We ran HSE on Hf₂CP [P6₃/mmc, No. 194] and found that its calculated band gap is 0.0 eV. When Al₃Ru₃W₂ [P6̄m2, No. 187] is calculated with SOGGA, the calculated band gap is 0.0 eV. We ran HISS+SOC on AlGa₂In₂Sb₅ [R3m, No. 160] and found that its calculated band gap is 0.3 eV. We ran HSE06+D3 on HgF [I4/mmm, No. 139] (under an applied pressure of 4 GPa) (remark: doubtful: two programs disagree under rVV10) and found that its calculated band gap is 1.8 eV. When Ge2BiSbSe5 [Cm] (+1% uniaxial strain along [100], other dimensions held) is calculated with MGGAC, the calculated band gap is 0.5 eV. We ran DD-r2SCANH on SrTe [P6₃/mmc, No. 194] (under an applied pressure of 1.5 GPa) and found that its calculated band gap is 3.1 eV. Experiment gives SrTe (Fm-3m) at ambient pressure a smallest direct gap of 3.6 eV (optical spectroscopy). We ran HSE on Sn₄NiPd [R3̄m, No. 166] (with the lattice vectors of CoNiSn₄) and found that its calculated band gap is 0.0 eV. We ran HSE on KFrBrCl [P2/m, No. 10] and found that its calculated band gap is 5.3 eV. When GaInSe₂I₂ [Cm, No. 8] ((010) biaxial strain, ε = -0.75%) is calculated with TASK, the calculated band gap is 2.1 eV. When AgCNS [Pnnm, No. 58] (ε_biax = +1.5% in the (001) plane, all other strains zero) is calculated with HSE, the calculated band gap is 3.4 eV. Measurements on AgCNS (C2/c) find a band gap of 3.4 eV (powder, nanostructure, diffuse reflectance). When Mg₂OS [Pmmn, No. 59] (under an applied pressure of 4 GPa) is calculated with GGA-PBEsol, the calculated band gap is 3.2 eV. When Al₃AsSb₂ [I4̄m2, No. 119] is calculated with DD-RSH-CAM, the calculated band gap is 1.5 eV. We ran HSE on Ti2CN [P-3m1] and found that its calculated band gap is 0.0 eV. We ran HSE06+D3 on solid hydrogen peroxide (HO) (under an applied pressure of 2 GPa) and found that its calculated band gap is 7.3 eV. We ran vdW-DF-cx on Al₂Ni₂Co₄Nb₃Ti [Cm, No. 8] and found that its calculated band gap is 0.0 eV. When K₄OCl₂ [I4/mmm, No. 139] is calculated with HSE, the calculated band gap is 2.2 eV. When PbFe₃Sb₂ [P6̄m2, No. 187] is calculated with BEEF-vdW, the calculated band gap is 0.0 eV. When K2PbSe2O8 [R-3m] (-1.6% biaxial strain in the (11-20) plane) is calculated with MVS, the calculated band gap is 4.4 eV. When HgGa2SnAs4 [I-42m] is calculated with r2SCAN0, the calculated band gap is 0.9 eV. When Al₃InN₄ [P3m1, No. 156] is calculated with HSE, the calculated band gap is 2.6 eV. We ran HSE on Zn₄SSe₂Te [Pmm2, No. 25] (+1.2% [100]/[010] shear strain) and found that its calculated band gap is 2.0 eV. When Li3PS4 [P-43m] is calculated with GGA-PBEsol, the calculated band gap is 3.0 eV. When Mg3Hg2Se5 [R3m] is calculated with GGA-PBEsol, the calculated band gap is 0.4 eV. We ran HSE on FeGa3 [P42/mnm] and found that its calculated band gap is 1.0 eV. When Ta₂ZrC [Cmmm, No. 65] ((001) biaxial strain, ε = +2%) is calculated with HISS, the calculated band gap is 0.0 eV. We ran HISS on CrV₇ [I4/mmm, No. 139] and found that its calculated band gap is 0.0 eV. We ran r2SCAN+D3(BJ) on NbTa₃Se₈ [R3m, No. 160] and found that its calculated band gap is 0.0 eV. When β-Ga₂O₃ (under an applied pressure of 15 GPa) is calculated with GGA-PBEsol, the calculated band gap is 2.8 eV. Experimentally, Ga2O3 (β, C2/m) at ambient pressure has a band gap of 4.6 eV. We ran HISS on Bi₂YLa [C2/m, No. 12] and found that its calculated band gap is 0.0 eV. When 2H-WSe₂ [P6₃/mmc, No. 194] (+3% [112̄0]/[0001] shear strain) is calculated with evGW@r2SCAN, the calculated band gap is 1.5 eV. In experiments on unstrained WSe2 (layer-type, P63/mmc), the band gap is 1.2 eV. When NiTi₂ [I4/mcm, No. 140] (with the lattice vectors of Hf₂Ni) is calculated with LDA, the calculated band gap is 0.0 eV. We ran HISS on HfTlS₂Cl [P2₁/m, No. 11] and found that its calculated band gap is 2.6 eV.